NbMoB (space group Cmcm) by r2SCAN meta-GGA => shear modulus 137 GPa, Young's modulus 349 GPa
CaSn3 (space group Pm-3m) by r2SCAN meta-GGA => volume 26.6 Å³/atom; vs observed: volume 26.49 Å³/atom (diffraction)
Zr3Sn4Sb2 (space group C2) by r²SCAN, from the Fermi surface => mean plasma frequency 3.67 eV
rhombohedral Cl3Cr by r²SCAN+U+rVV10 => volume 22.2 Å³/atom; vs observed: Cl3Cr (P3212): volume 22.60 Å³/atom (diffraction)
Ca2N2Si (space group P42/mbc, No. 135) by r2SCAN meta-GGA => net moment 0.00 μB/atom
La2Rh3Ge (space group R-3m), (10-11) surface by r2SCAN meta-GGA => surface energy 1.21 J/m2
CuFSrTe (space group P4/nmm, No. 129) by r²SCAN+rVV10 => net moment 0.00 μB/atom
BaNb2O6 (space group Pbam), (100) surface by r2SCAN meta-GGA => surface energy 0.77 J/m2